Within PBE0, antifluorite Li2Se (Fm-3m) is found to have a computed band gap of 4.52 eV. K3Tl2AuO2Te (P-4m2) was studied in LDA, where its computed band gap equals 0.55 eV. MnCN2 (P63/mmc) (on the lattice of CoCN2) was studied in HSE06 (remark: doubtful), where its computed band gap equals 0.35 eV. In the lab, unstrained MnCN2 (R-3m) shows a band gap of 3.4 eV (powder, 295 K, N K-edge X-ray emission and absorption). Hf5TaAg2 (P-4m2) (uniaxial strain ε = +2.4% along [001]) was studied in r2SCAN, where its computed band gap equals 0.00 eV.